According to HSE06 hybrid DFT, åkermanite-type Sr$_2$CuSi$_2$O$_7$ has a cell volume per atom of 14.0 Å³ per atom.
At the MACE-MPA-0 (machine-learned potential) level, neutral H at an interstitial site (H$_\text{i}$) in HgGaAlS$_3$Se (space group P1) (35-atom cell, from the pure elements) shows a defect formation energy of 0.22 eV.
According to optPBE-vdW, ZrRuAl (space group Cmcm) (remark: doubtful: it includes the strain energy of another functional's geometry) has an enthalpy of formation of -0.64 eV atom⁻¹.
At the HSE06 hybrid DFT level, IrPt4Pd3 (space group I4/mmm) shows a theoretical band gap E$_g$ of 0.00 eV.
According to GW (G₀W₀@r2SCAN), a (11-20)-oriented surface of B4 MgS (6.0 Å film) has a theoretical E$_g$^dir of 5.857 eV.
At the r2SCAN meta-GGA level, a (110)-oriented surface of Ti$_6$C$_5$ (space group C2/m) (4.4 Å film) shows a WF of 2.69 eV.
At the r2SCAN+D3(BJ)-ATM level, a neutral In vacancy (V$_\text{In}$) in K$_3$InBr$_4$ (space group I4/mmm) (32-atom cell, from the pure elements) shows a defect formation energy of 0.72 eV.
According to DFT (PBEsol), SmCrO$_4$ (space group I4$_1$/amd) has an enthalpy of formation of -2.56 eV atom⁻¹.
At the HSE06 hybrid DFT level, Ba incorporated on the Hf sublattice (Ba$_\text{Hf}$) (15-fold site) in Hf$_5$Si$_3$ (space group P-31m) (1 in 30) shows a substitutional energy of 4.06 eV.
At the HSE06 hybrid DFT level, a neutral Rh antisite on the Ce site (Rh$_\text{Ce}$) in Ce$_4$Rh$_{12}$Si (space group Im-3m) (34-atom cell) shows an electronic DOS in a window of about ±0.4 eV centered on the Fermi energy of 0.669 states/eV per atom.
At the DFT (PBEsol) level, IrBi2 (space group C2/m, no. 12) shows an elastic-constant Debye temperature T$_D$ of 127.8 K.
According to DFT-LDA, a neutral C interstitial in VCr3 (space group Cmcm) (32-atom cell, V-rich) (remark: doubtful: it includes the strain energy of another functional's geometry) has a defect formation energy of 0.36 eV.
At the HSE06 hybrid DFT level, the (010) surface of NbCoAl (space group Pnma) (7.7 Å film) shows a WF of 4.66 eV.
At the DFT-LDA level, YOs$_2$Si$_2$ (space group I4/mmm) shows an electronic DOS in a window of about ±0.2 eV centered on the Fermi energy of 0.576 states/eV per atom.
According to r2SCAN+SOC, a (111)-oriented surface of In$_3$Sn (space group Pm-3m) (5.4 Å film) (remark: doubtful) has an electronic DOS in a window of about ±0.2 eV centered on the Fermi energy of 0.383 states/eV per atom.
According to DFT (PBEsol), Ir incorporated on the Co sublattice (Ir$_\text{Co}$) (next to 7 Si) in Ru$_3$Co$_5$Si$_8$ (space group R3) (1 in 10) (remark: doubtful: the average over energy may be far from the value at the Fermi level itself, and can even change the other way) has an electronic DOS in a window of about ±0.4 eV centered on the Fermi energy of 0.577 states/eV per atom.
According to HSE06 hybrid DFT, a (110)-oriented surface of MgScPtAu (space group F-43m) (4.6 Å film) (remark: doubtful: it includes the strain energy of another functional's geometry) has a surface energy γ of 1.14 J m⁻².
According to DFT (PBEsol), a (100)-oriented surface of CeOsSi$_3$ (space group I4mm) (6.2 Å film) has an electronic DOS in a window of about ±0.2 eV centered on the Fermi energy of 1.579 states/eV per atom.
According to optB86b-vdW, a film, in (101) orientation, of W$_2$Mo (about 12 Å thick ({310} on the underlying cubic axes), with Cr for the outermost W) has a WF of 4.28 eV.
At the DFT-LDA level, a (110)-oriented surface of KCuH$_2$ (space group C2/m) (12.5 Å film) shows a theoretical band gap E$_g$ of 1.45 eV.
According to PBEsol+DMFT, Ag$_2$PbMnCl$_6$ (space group R-3) has a maximum long-time d-shell magnetic moment in the paramagnetic phase of 4.866 μ_B and a largest equal-time local magnetic moment of any d shell of 4.879 μ_B.
According to HSE06 hybrid DFT, the (110) surface of MgZrIrIn (space group F-43m) (9.3 Å film) (remark: doubtful: the run may have ended in a false, metastable or unconverged electronic or spin state) has a WF of 3.93 eV.
According to BLYP+D3(BJ), H substituting for O (site 3 of 3) in Sr2SnO4 (space group P42/ncm) (1 in 16) has a theoretical largest energy gap near the Fermi level of 2.392 eV and a theoretical occupied-unoccupied gap of 0.000 eV. Experiment gives undoped Sr2SnO4 (Cmce) an optical gap of 4.6 eV (roughly, at an unstated temperature, by optical absorption).
At the HSE06 hybrid DFT level, a neutral Sn antisite on the Si site (Sn$_\text{Si}$) (site 5 of 6) in SnSi$_6$ (space group C2/m) (42-atom cell, Sn-rich) (remark: doubtful: it includes the strain energy of another functional's geometry) shows a defect formation energy of 0.48 eV.
At the mBEEF level, a (100)-oriented surface of CaNi$_2$Ga$_2$ (space group P4/nmm) (8.2 Å film) shows an electronic DOS in a window of about ±0.2 eV centered on the Fermi energy of 0.550 states/eV per atom.
At the HSE06 hybrid DFT level, the (101) surface of Pd4As (space group P-421c) (7.6 Å film) shows a WF of 4.55 eV.
At the vdW-DF2 level, Ru$_2$CoAl$_3$ (space group P-3m1) shows an electronic DOS in a window of about ±0.4 eV centered on the Fermi energy of 0.715 states/eV per atom.
At the r2SCAN+SOC level, a (111)-oriented surface of AuAg$_3$In$_8$ (space group Pm-3m) (11.4 Å film) (remark: doubtful) shows an electronic DOS in a window of about ±0.2 eV centered on the Fermi energy of 0.284 states/eV per atom.
According to r2SCAN meta-GGA, BaCuCrTeS$_2$ (space group P2$_1$/m) has a Te–neighbour distance averaged over the 3 closest atoms of 2.754 Å and a S–neighbour distance averaged over the 3 closest atoms of 2.421 Å.
According to DFT (PBEsol), a neutral Mo antisite on the Ga site (Mo$_\text{Ga}$) in MoNi$_9$Ga$_2$ (space group P4/mmm) (48-atom cell) has an electronic DOS in a window of about ±0.4 eV centered on the Fermi energy of 0.736 states/eV per atom.
According to PET-MAD-S 1.6 (machine-learned potential), Ta2W6NbMo (space group Amm2) has an enthalpy of formation of -0.05 eV atom⁻¹.
At the DFT (PBEsol) level, the (100) surface of Mg3Ge2 (space group P43212) (5.3 Å film) shows a WF of 3.87 eV.